Computed values

| crystal | symmetry | case | measured | functional | remark | result |
|---|---|---|---|---|---|---|
| monoclinic InCuSSe | Cc | - | - | PBE | - | formation energy -0.47 eV per atom |
| rhombohedral InBP$_{2}$ | R3m | (11$\bar{2}$0) surface, 7.3 Å slab | - | optB88-vdW | - | calculated minimum vertical band gap 0.888 eV |
| orthorhombic AlIn$_{3}$NP$_{3}$ | Amm2 | Ge substitutional on Al (Ge$_{\mathrm{Al}}$), 16.7% Ge-doped | - | PBE | - | unit-cell edge length a 3.965 Å; unit-cell parameter b 7.969 Å; length of lattice vector c 11.26 Å; average bond length at the dopant site (4 nearest neighbors) 2.350 Å; relative change in mean atomic volume 0.300 % |
| orthorhombic ordered InSe$_{0.5}$S$_{0.5}$ | Pmn2$_{1}$ | - | - | PET-MAD-S 1.6 (machine-learned potential) | - | ΔE$_{mix}$ vs. Pnnm InS and Pnnm InSe 6.459 meV atom⁻¹ |
| rhombohedral CoRh | R$\bar{3}$m | (11$\bar{2}$0) surface, 7.9 Å slab | - | LDA (VWN) | - | electronic density of states near the Fermi level (within about 0.2 eV) 1.601 states/eV per atom; spin polarisation near the Fermi level -24.04 %; largest atomic spin magnetic moment 1.934 Bohr magnetons |
| monoclinic InSc$_{2}$Y$_{2}$N$_{5}$ | Cm | neutral antisite In on the Sc sublattice (In$_{\mathrm{Sc}}$) (site 1 of 2), 30-atom cell, chemical potentials of the pure elements | - | PBEsol | - | ΔE$_{f}$ 4.37 eV |
| trigonal HfSSe | P3m1 | As substitutional on Se (As$_{\mathrm{Se}}$) (site 2 of 4), 25% As-doped | - | PBE | - | calculated E$_{gap}$ (HOMO-LUMO) 0.000 eV |
| Bi2SbAsSeTe5 | Pm | - | - | PBE+D3(BJ) | - | atomic volume 30.8 Å³ per atom |
| trigonal Al$_{2}$GaN$_{3}$ | P$\bar{3}$m1 | (11$\bar{2}$0) surface, 7.3 Å slab | - | r2SCAN | - | surface formation energy 3.02 J m-2 |
| rutile IrO$_{2}$ | - | N substitutional on O (N$_{\mathrm{O}}$), 1 in every 16 substituted | - | PBE | - | electronic density of states near the Fermi level (within about 0.4 eV) 0.443 states/eV per atom |
| FeCoNi | Imm2 | (100) surface, 6.0 Å film | - | LDA | doubtful | total magnetic moment per atom 1.65 Bohr magnetons per atom |
| monoclinic Mo$_{2}$WC$_{3}$ | Cm | (010) surface, 8.7 Å slab | - | PBEsol | - | electronic density of states near the Fermi level (within about 0.2 eV) 0.424 states/eV per atom |
| WMo | Cmmm | (010) surface, 4.4 Å film | - | RPBE | - | vacuum work function 4.31 eV |
| cubic SnS$_{2}$ | Fd$\bar{3}$m | - | SnS2 (P-3m1): smallest direct gap 2.88 eV (optical measurement) | HSE06 | - | calculated minimum vertical band gap 2.139 eV |
| L12 FeNi$_{3}$ | - | (111) surface, 6.0 Å slab | - | PBE | - | total magnetic moment per atom 1.24 Bohr magnetons per atom |
| orthorhombic Li$_{2}$GeO$_{3}$ | Cmc2$_{1}$ | (110) surface, 4.8 Å slab | - | rigid-ion Morse (force field) | - | surface formation energy 0.86 J m-2 |
| trigonal CoTiSi | P31m | neutral antisite Co on the Ti sublattice (Co$_{\mathrm{Ti}}$), calculated in a cell of 27 atoms | - | vdW-DF-C09 | - | electronic density of states near the Fermi level (within about 0.4 eV) 0.744 states/eV per atom |
| Mg3ZnGe2Si2N8 | P1 | - | - | LDA | - | CBM effective mass 0.31 m₀ |
| wolframite-type ScTaO4 | P2/c | - | - | r2SCAN+rVV10 | doubtful: it includes the strain energy of another functional's geometry | formation energy -3.56 eV per atom |
| tetragonal MnNaP | P4/nmm | neutral antisite Mn on the Na sublattice (Mn$_{\mathrm{Na}}$), calculated in a cell of 24 atoms | - | PBEsol | - | average outward breathing displacement of the defect's nearest neighbours -0.063 Å; maximum atomic displacement in the host lattice 0.219 Å |
| HfZrTi2O8 | P-1 | - | - | AM05 | - | atomic volume 11.5 Å³ per atom |
| CuSr$_{2}$O$_{4}$ | - | (001) film, about 12 Å thick, orientation given in the ordered crystal's axes, with calcium in place of the outermost strontium | - | PBEsol | - | total magnetic moment per atom 0.01 Bohr magnetons per atom |
| rhombohedral TiBeCTe | R3m | - | - | PBEsol | - | electronic density of states near the Fermi level (within about 0.2 eV) 0.647 states/eV per atom; avg. Fermi velocity v$_{F}$ 3.396 10⁵ m/s |
| LuInScAlO6 | R3 | - | - | HSE06 | - | calculated bandgap energy 5.30 eV |